| Formula | Symmetry | System | experiment | Functional | Remark | Result |
|---|---|---|---|---|---|---|
| h-ScN | P63/mmc | - | ScN (Fm-3m): electronic permittivity = 8.3 (film, spectroscopic ellipsometry), refractive index = 2.46 | revPBE+D3(BJ)-ATM | doubtful | mean electronic relative permittivity 7.832; long-wavelength refractive index (mean over directions) 2.799 |
| BiAsSTe2 | - | two-dimensional structure, on the lattice of BiSbSTe2 | - | HSE06@PBE | doubtful | ionization energy 5.68 eV |
| hexagonal LaCl3 | P63/m | -1.6% biaxial strain in the (0001) plane | - | PBEsol | - | energy relative to the unstrained cell 2.211 meV/atom; mean in-plane stress, positive in tension -0.762 GPa |
| trigonal SiGe15 | P3m1 | +2% biaxial strain in the (0001) plane | - | PBEsol | - | mean in-plane stress, positive in tension 2.964 GPa |
| trigonal In2GaTe4 | P3m1 | - | - | r²SCAN+D3(BJ) | - | density of states within about 0.2 eV of the Fermi level 0.477 states/eV per atom |
| monoclinic MgZn2O3 | Cm | Cm order with 50% unlike pairs | MgZn2O3 (alloy, P63mc): band gap = 3.99 eV (film, optical transmission) | HSE06@PBE | - | theoretical band gap 3.39 eV |
| cooperite (PtS) | - | +3.6% shear strain between [110] and [001] | unstrained PtS (P42/mmc): optical gap = 0.8 eV (298 K) | GFN1-xTB (tight binding) | doubtful: it relaxed to a cell whose proportions differ from the given one's by over 8% | theoretical band gap 0.00 eV |
| ScSbSeTe2 | - | two-dimensional structure, +2% biaxial strain in its plane | - | GLLB-SC | - | theoretical smallest direct gap 1.919 eV |
| trigonal InGaSb2 | P3m1 | - | - | PBEsol | doubtful | shear modulus (Hill average) 24.05 GPa; Young's modulus (Hill average) 61.41 GPa; elastic constant C11 79.67 GPa; elastic constant C12 30.93 GPa; elastic constant C13 23.65 GPa; elastic constant C33 97.66 GPa |
| Sn5Si7 | Cm | +2% biaxial strain in the (001) plane | - | r²SCAN+SOC | - | theoretical band gap 0.00 eV |
| CoPtSn4 | P4/mmm | - | - | PBEsol | - | volume 20.7 Å³/atom |
| Heusler TiNi2Al | - | - | - | MACE-MPA-0 (machine-learned potential) | - | volume 12.7 Å³/atom |
| Bi3GaSe3Te3 | - | sheet | - | PBE | - | mean distance to the nearest neighbour 2.831 Å; height between the outermost atoms 7.347 Å; lattice constant a 4.168 Å; lattice constant b 7.411 Å; mean distance from the Ga site to its 6 nearest neighbours 3.008 Å |
| orthorhombic HfW2TiO8 | Pmmm | -0.8% biaxial strain in the (010) plane | - | PBE | - | volume 11.5 Å³/atom |
| tetragonal KLiHI | P4mm | +3% biaxial strain in the (100) plane, other dimensions held | - | PET-MAD-S 1.6 (machine-learned potential) | - | energy relative to the unstrained cell 6.016 meV/atom; mean in-plane stress, positive in tension 1.076 GPa |
| FeNiB2 | Amm2 | +1% biaxial strain in the (001) plane | - | LDA | - | net magnetic moment 0.26 μB/atom |
| Y2Sc3In2N7 | Imm2 | - | - | PET-MAD-S 1.6+D3(BJ) (machine-learned potential) | - | formation energy -1.55 eV/atom |
| KTaO3 | Amm2 | - | - | PBE | doubtful | mean distance to the nearest neighbour 2.148 Å |
| orthorhombic AlB2P3 | Cmc21 | at 16 GPa | - | r2SCAN | - | lattice constant a 3.234 Å; lattice constant b 17.85 Å; lattice constant c 5.326 Å; density 3.058 g/cm³; mean distance to the nearest neighbour 1.968 Å; mean distance from the P site to its first shell of neighbours 1.943 Å |
| orthorhombic HfSi2O6 | C222 | at 4 GPa | - | PBE | - | volume 16.8 Å³/atom |
| orthorhombic BaSrZr2O6 | Fmm2 | - | - | PET-MAD-S 1.6+D3(BJ) (machine-learned potential) | doubtful: the cells may differ in a second way, such as a distortion that only some of them made, so their differences needn't come from the stated change | volume 14.2 Å³/atom |
| orthorhombic VW3Ge4Si4 | Imm2 | at 5 GPa | - | PBE | - | longest distance from W to its first shell of neighbours 2.743 Å; change in volume -2.528 % |
| V2O5 | - | sheet | - | PBE | - | theoretical band gap 2.11 eV |
| rhombohedral B2NSb | R3m | - | - | PBE | - | density 5.367 g/cm³; mean distance to the nearest neighbour 1.787 Å; lattice constant a 3.243 Å; lattice constant c 16.04 Å; mean distance from the Sb site to its 4 nearest neighbours 2.183 Å |